GaP, sheet | LDA (remark: without LO-TO splitting) | highest zone-center phonon frequency 455 cm-1
Pb<sub>4</sub>Zr<sub>2</sub>Sb<sub>2</sub>O<sub>13</sub> [Imm2, No. 44], under 6 GPa | r²SCAN | mean electron effective mass 0.35 m_e
Fe<sub>6</sub>PtAu [P4/mmm, No. 123], +0.75% axial strain in the [110] direction | MACE-MPA-0 (machine-learned potential) | volume 13.3 Å³/atom
Pb<sub>2</sub>TiSnO<sub>6</sub> [I4mm, No. 107], under 1.5 GPa | PBE (remark: doubtful) | mean electron effective mass 0.66 m_e
SnSe, atomically thin sheet | PBE+D3(BJ) | electron affinity 3.50 eV
PI<sub>3</sub> [R-3, No. 148], -0.5% axial strain in the [1-100] direction | MACE-MPA-0+D3(BJ) (machine-learned potential) (remark: doubtful: it relaxed to a cell whose proportions differ from the given one's by over 8%) | energy relative to the unstrained cell 0.105 meV/atom | uniaxial stress, positive in tension -0.214 GPa
WS<sub>2</sub>, atomically thin sheet | HSE06@PBE | ionization energy 5.88 eV
VPtNi<sub>2</sub>Si<sub>4</sub> [Pm, No. 6] | LDA (remark: doubtful: it includes the strain energy of another functional's geometry) | formation energy -0.36 eV/atom
Ru<sub>7</sub>Pt [P4/mmm, No. 123] | WC | net magnetic moment 0.00 μB/atom
PtNiSi2 [Pmn21], -1.6% biaxial strain in the (100) plane | MACE-MPA-0 (machine-learned potential) | energy relative to the unstrained cell 4.014 meV/atom | mean in-plane stress, positive in tension -2.922 GPa
Ni [Fm-3m, No. 225] | LDA | elastic Debye temperature 531.7 K; vs measured: Debye temperature = 472 K (single crystal, from elastic constants, from low-temperature single-crystal elastic constants)
SrSc<sub>2</sub>ZrO<sub>6</sub> [P4/mmm, No. 123] | rigid-ion Morse (force field) (remark: without LO-TO splitting) | highest zone-center phonon frequency 972 cm-1
Al2BN3, sheet, -1% biaxial strain in its plane | PBE+D3 (remark: without LO-TO splitting) | highest zone-center phonon frequency 1183 cm-1
CaFeGa<sub>4</sub> [Pmma, No. 51] | PBE | volume 17.9 Å³/atom
Sc<sub>2</sub>Al<sub>2</sub>As<sub>3</sub>N [I4/mmm, No. 139] | MACE-MPA-0 (machine-learned potential) | elastic constant C44 41.19 GPa
Pd<sub>3</sub>AgCu<sub>2</sub>Sn<sub>2</sub> [Pm, No. 6] | MACE-MPA-0 (machine-learned potential) | bulk modulus 104 GPa
CoSe [P6<sub>3</sub>/mmc, No. 194], -1.2% axial strain in the [0001] direction | PBEsol (remark: without LO-TO splitting) | highest zone-center phonon frequency 269 cm-1
RbAlO<sub>2</sub> [Fd-3m, No. 227], constrained to the KAlO<sub>2</sub> lattice | PBEsol (remark: doubtful) | hole mass (harmonic mean over directions) 1.701 m_e
VSSe [P-6m2] | LDA (VWN) | density of states within about 0.2 eV of the Fermi level 0.998 states/eV per atom | spin polarisation near the Fermi level -4.25 % | largest spin moment on one atom 0.168 μB
Cd3CTe [Pmmm] | SCAN | density of states within about 0.2 eV of the Fermi level 0.221 states/eV per atom
Pb2SiGe3 [P3m1] | PBEsol | volume 27.9 Å³/atom
Nb4CN3 [P3m1], P3m1 order with 25% unlike pairs | r²SCAN | volume 11.1 Å³/atom
In2SeS [P-6m2], +0.8% biaxial strain in the (0001) plane | LDA | calculated band gap 0.19 eV
Sr<sub>3</sub>Hf<sub>2</sub>SnO<sub>9</sub> [P-3m1, No. 164], (0001) in-plane biaxial strain of -0.8% | PBEsol | energy relative to the unstrained cell 1.806 meV/atom | mean in-plane stress, positive in tension -2.456 GPa